* NaLi3TiS4 (P-43m, #215): DD-r²SCANH computed band gap 4.9 eV
* ZrVRu2 (P4/mmm, #123), at the lattice parameters of ZrTaRu2: LDA computed band gap 0.0 eV
* SrAg4In (F-43m, #216): HISS+SOC computed band gap 0.0 eV
* InAl4P4N (R3m, #160): HSE06 computed band gap 0.5 eV
* B2AsN (P-4m2, #115), +1.5% biaxial strain parallel to (001), zero out-of-plane strain: HSE06 computed band gap 0.7 eV
* Al2WO6 (P-31m, #162): B3PW91 computed band gap 4.1 eV
* CsRbPdH4 (P-4n2): TPSS computed band gap 3.3 eV
* MgZnO2 (Pmmn): M11 computed band gap 10.8 eV; vs measured: Mg0.5Zn0.5O (alloy): band gap = 4.5 eV (film)
* Rb2H2Se (C2/c): HSE06 computed band gap 4.1 eV
* ScZrIr2 (P4/mmm, #123): LDA computed band gap 0.0 eV
* alpha-krypton(II) fluoride (I4/mmm, #139), under 6 GPa: HSE06+D3 computed band gap 5.0 eV
* Hf5S3Se5Te2 (P3m1, #156), +3% equibiaxial strain in (0001): r²SCAN+D3(BJ) (remark: doubtful: the gap is so narrow that the bands may be crossed or inverted) computed band gap 0.1 eV
* Au2SbTe (Amm2, #38): rev-vdW-DF2 (remark: doubtful: it relaxed to a cell whose proportions differ from the given one's by over 8%) computed band gap 0.0 eV
* MgAl2Te4 (P-42m, #111), at the lattice parameters of MgGa2Te4: DD-r²SCANH computed band gap 2.8 eV
* NbCoSi (F-43m, #216): WC computed band gap 0.8 eV
* ordered Sn0.25Si0.75O2 (P2/m, #10): PBEsol computed band gap 3.0 eV
* AgCu2AuSn2 (I4mm, #107): r²SCAN computed band gap 0.0 eV
* CaZnAl2 (R-3m, #166): HSE06 computed band gap 0.0 eV
* delafossite AgAlO2 (R-3m), +0.5% biaxial strain in the (0001) plane: vdW-DF computed band gap 1.6 eV; vs measured: unstrained AgAlO2 (R-3m): optical gap = 3.6 eV (powder, diffuse reflectance)
* Ag2PbBr4 (C2/m, #12): RS-DDH computed band gap 4.1 eV
* RbMgSbI6 (P312, #149): HSE06 computed band gap 3.2 eV
* niobium(II) oxide (NbO) (Pm-3m, #221): HSE12s computed band gap 0.0 eV; vs measured: band gap = 0 eV (a metal, no gap)
* SrMgAl3 (I-4m2, #119): PBEsol computed band gap 0.0 eV
* Al2ZrN2 (R-3m, #166), at the lattice parameters of Sc2ZrN2: HSE06+D3(BJ) computed band gap 0.0 eV